Q: What does rev-vdW-DF2 give for hexagonal gallium monotelluride (P6₃/mmc)?
A: The magnetization M is 0.00 μ_B/atom.

Task: estimate the r²SCAN result for scandium copper silicide (Sc₂CuSi₃) (Fmmm).
Answer: shear modulus μ 74 GPa and elastic modulus (E) 182 GPa

Q: What does r²SCAN give for uranium zirconium nitride (UZrN₂) (R-3m)?
A: The formation energy per atom is -1.79 eV atom⁻¹.

Q: What does r2SCAN+rVV10 give for pyrite FeS2 (Pa-3) (no spin)?
A: The cell volume per atom is 13.0 A^3/atom.
Experiment gives FeS2 (Pa-3) a volume of 13.24 Å³/atom (diffraction).